PET-MAD-S 1.6 (machine-learned potential) predicts that Ge2 O6 Sn1 (C2/c) ((001) plane strained biaxially by -0.5%) has a volume per atom of 13.1 Å3/atom. LDA gives Pb1 Se2 Sn1 (P4/mmm) a volume per atom of 26.4 Å3/atom. PET-OMat-S (machine-learned potential) predicts that ordered Cd0.75Mg0.25S0.5Se0.5 (Cmm2) has a volume per atom of 27.2 Å3/atom. In the lab, OsSi (P213) shows a volume of 13.22 Å³/atom (diffraction). r2SCAN predicts that FeSi-type osmium monosilicide has a volume per atom of 13.5 Å3/atom.